Simulation summary

mBEEF run on CaIn2Te4 (I4/m) finished: formation energy from the elements = -0.74 eV atom⁻¹
DFT (r2SCAN) run on Pd3Al2 (I4/mmm) finished: electronic density of states near the Fermi level (within about 0.2 eV) = 0.302 states/eV per atom, ħω_p (directional average) = 7.086 eV, ω_p (basal plane) = 7.683 eV, ω_p ∥ c = 5.709 eV, ρ_0λ averaged over transport directions = 9.606 10⁻¹⁶ Ω m², in-plane ρλ product = 8.016 10⁻¹⁶ Ω m²
DFT-PBEsol run on tetragonal Sc2GaAlN4 (#123), 3 GPa (remark: without LO-TO splitting) finished: ω_max(Γ) = 734 cm^-1
PET-OMat-S (machine-learned potential) run on orthorhombic ZrPdLi (#42) finished: cell volume per atom = 17.2 A^3/atom
PET-OMAD-S (machine-learned potential) run on trigonal Nb2Ru (#164) finished: G_H = 76.21 GPa, Hill Young's modulus E_H = 204.1 GPa, second-order elastic constant C11 = 309.6 GPa, second-order elastic constant C12 = 160.7 GPa, second-order elastic constant C13 = 168.0 GPa, second-order elastic constant C33 = 294.3 GPa
DFT-PBEsol run on orthorhombic Cs2AuF (#63) finished: formation energy from the elements = -1.40 eV atom⁻¹
DFT (r2SCAN) run on L12 HfPt3 (Pm-3m), -0.75% biaxial strain in the (001) plane finished: cell volume per atom = 16.0 A^3/atom; vs experiment: unstrained HfPt3 (P63/mmc): volume 15.83 Å³/atom (diffraction)
DFT (LDA) run on PtAl3 (Cmcm) finished: cell volume per atom = 14.7 A^3/atom
HSEsol run on hexagonal TiAu2Al (#194) finished: calculated band gap E_g = 0.00 eV
TM run on HfZr3C (Pm-3m) finished: calculated band gap E_g = 0.00 eV
rVV10 run on ZrWSeTe3 (P3m1) finished: second-order elastic constant C33 = 45.07 GPa, second-order elastic constant C44 = 8.72 GPa, Poisson's ratio (Hill) = 0.296
hybrid DFT (HSE06) run on tetragonal GeP finished: electronic density of states near the Fermi level (within about 0.2 eV) = 0.174 states/eV per atom, ⟨v_F⟩ = 17.37 10⁵ m/s
DFT-PBEsol run on monoclinic Pd2Pt2Al (#12) finished: electronic density of states near the Fermi level (within about 0.2 eV) = 0.810 states/eV per atom, G_H = 53.10 GPa, Hill Young's modulus E_H = 147.6 GPa, Poisson's ratio (Hill) = 0.390, isotropic aggregate V_P = 4.525 km s⁻¹, polycrystalline transverse sound velocity = 1.921 km s⁻¹
DFT-PBEsol run on tetragonal Ga2Se5 (#87) finished: cell volume per atom = 23.9 A^3/atom
MACE-MPA-0 (machine-learned potential) run on Nb5Ga (P2/m), -0.75% uniaxial strain along [100] finished: strain energy per atom = 0.363 meV/atom, σ (uniaxial, tension positive) = -0.869 GPa
TASK run on cubic SiAsN (#198) finished: directionally averaged hole effective mass (harmonic mean) = 0.355 m₀